Simulation summary

Y4PdZn2Al, thin film exposing the (10-10) face, about 7 Å thick ({211} on the underlying cubic axes), with Sn for the outermost Al / HSE06 / average DOS within approximately ±0.2 eV of the Fermi level: 0.555 states/eV per atom
LaTi2Ga4, thin film exposing the (100) face, about 14 Å thick (on the ordered crystal's own axes), with Zn for the outermost Ga / HISS / average DOS within approximately ±0.2 eV of the Fermi level: 0.777 states/eV per atom
ScCuIn (space group P63/mmc) / HSE06 / average DOS within approximately ±0.2 eV of the Fermi level: 0.511 states/eV per atom
Y3Rh2NiIn3 (space group P-62m), (10-10) surface, 19.3 Å film / LDA / average DOS within approximately ±0.2 eV of the Fermi level: 0.647 states/eV per atom
CoCu2 (space group P2/m), (001) surface, 18.5 Å film / r²SCAN / average DOS within approximately ±0.2 eV of the Fermi level: 0.571 states/eV per atom / spin polarisation near the Fermi level: -47.38 % / maximum site-projected spin moment: 1.987 μ_B
BaGeAs (space group P-6m2), (11-20) surface, 13.7 Å film / optB88-vdW / average DOS within approximately ±0.2 eV of the Fermi level: 0.252 states/eV per atom
RhPt3 (space group Pm-3m), (111) surface, 6.7 Å film / PBEsol / average DOS within approximately ±0.2 eV of the Fermi level: 2.238 states/eV per atom
Sr7Ca3 (space group P-1), (001) surface, 10.2 Å film / optB88-vdW / average DOS within approximately ±0.2 eV of the Fermi level: 1.348 states/eV per atom
MgTiAuAg (space group F-43m), (110) surface, 4.6 Å film / HSE06 / average DOS within approximately ±0.2 eV of the Fermi level: 0.562 states/eV per atom
TaCo2Al (space group Fm-3m) / PBEsol+SOC / average DOS within approximately ±0.2 eV of the Fermi level: 0.464 states/eV per atom / maximum site-projected spin moment: 0.971 μ_B / maximum on-site orbital magnetic moment (absolute value): 0.055 μ_B [measured: ordered moment = 0.75 μB (for Co)]
Ti2TaNbN4 (space group I4/mmm) / rev-vdW-DF2 / average DOS within approximately ±0.2 eV of the Fermi level: 0.465 states/eV per atom
Sr3Mg2Au3Sn (space group Amm2), (010) surface, 13.5 Å film / r²SCAN / average DOS within approximately ±0.2 eV of the Fermi level: 0.590 states/eV per atom
LaAuZn2Ge (space group I4mm), (100) surface, 4.2 Å film / PBEsol / average DOS within approximately ±0.2 eV of the Fermi level: 0.755 states/eV per atom
Ta3W2Mo (space group P2/m), (100) surface, 11.2 Å film / PBEsol / average DOS within approximately ±0.2 eV of the Fermi level: 0.909 states/eV per atom
FeCo3Ga2 (space group P4/mmm), (101) surface, 8.1 Å film / r²SCAN / average DOS within approximately ±0.2 eV of the Fermi level: 0.428 states/eV per atom / maximum site-projected spin moment: 3.161 μ_B
Y4ScAg5 (space group P4/mmm), (110) surface, 5.0 Å film / PBEsol / average DOS within approximately ±0.2 eV of the Fermi level: 1.155 states/eV per atom
ScPtAgZn, thin film exposing the (110) face, about 9 Å thick, with Cd for the outermost Ag / LDA (remark: doubtful) / average DOS within approximately ±0.2 eV of the Fermi level: 0.625 states/eV per atom
CoPtNi2Al2 (space group P4mm), (110) surface, 4.0 Å film / PBEsol / average DOS within approximately ±0.2 eV of the Fermi level: 0.881 states/eV per atom / spin polarisation near the Fermi level: -23.01 % / maximum site-projected spin moment: 1.231 μ_B
TiPt, thin film exposing the (110) face, about 8 Å thick, with Au for the outermost Pt / v2-sregTM / average DOS within approximately ±0.2 eV of the Fermi level: 1.083 states/eV per atom
Sc2Cu2Sn (space group P4/mbm), (100) surface, 10.6 Å film / PBEsol (remark: doubtful) / average DOS within approximately ±0.2 eV of the Fermi level: 0.777 states/eV per atom
Nb5W4Al (space group P4/mmm), (101) surface, 6.4 Å film / PBEsol / average DOS within approximately ±0.2 eV of the Fermi level: 1.100 states/eV per atom
W2RuNi (space group I4/mmm) / HSE06 / average DOS within approximately ±0.2 eV of the Fermi level: 0.343 states/eV per atom / mean carrier speed at the Fermi energy: 8.452 10⁵ m/s
Nb4GeC2Sb (space group P-6m2) / HSE06 / average DOS within approximately ±0.2 eV of the Fermi level: 0.431 states/eV per atom
Co4Ga3Ge (space group P4/mmm) / HSE06 / average DOS within approximately ±0.2 eV of the Fermi level: 0.304 states/eV per atom / spin polarisation near the Fermi level: -10.07 % / maximum site-projected spin moment: 1.026 μ_B